Calculated properties

Formula	Symmetry	Case	Functional	Result	lab value
Fe2Co5	C2/m	-	r²SCAN	magnetization M 2.18 Bohr magnetons per atom	-
MgHfB4	P6/mmm	-	PBEsol	magnetization M 0.00 Bohr magnetons per atom	-
calcite-type ScBO3	R-3c	-	r²SCAN	bulk modulus K 176 GPa	bulk modulus = 166 GPa (synchrotron powder XRD in a diamond anvil cell at room temperature)
AlNb3O9(210) slab	Pmc21	-	r²SCAN	surface energy σ 0.66 J/m2	-
Sc5Se6	C2/m	-	r²SCAN+rVV10	density ρ 4.90 g cm⁻³; energy above the convex hull of competing phases -25 meV atom⁻¹; E_coh 5.34 eV atom⁻¹; DOS(EF) 0.47 per eV per atom	-
Zr3ZnO	Cmcm	-	r²SCAN	ΔHf -1.33 eV atom⁻¹	-
magnesium scandium sulfide	Fd-3m	-	r²SCAN	electronic dielectric constant 5.74; min. optical phonon freq. (Γ point) 97 cm-1; max. Gamma-point phonon frequency (incl. LO/TO splitting) 415 cm-1; mean polar phonon frequency 238 cm-1	-
Co20Al3B6	Fm-3m	(100) surface	r²SCAN	surface energy σ 2.62 J/m2	-
FeCo4Ga	C2/m	-	r²SCAN, from the optical spectrum	free-carrier plasma frequency ωp 5.97 eV	-
ZrW7	Im-3m	-	the Boltzmann equation for a metal (r²SCAN, scaled by Ziman's formula, with PBEsol's spin-orbit correction)	r2SCAN Ziman electron-phonon resistivity at 77 K, SOC-corrected where applicable 0.77 uOhm cm	-
Li4Ca3P4	Immm	-	r²SCAN	calculated minimum direct band gap 0.40 eV	-
ErNi2P2	I4/mmm	-	r²SCAN+rVV10	mean atomic volume 13.5 A^3/atom	-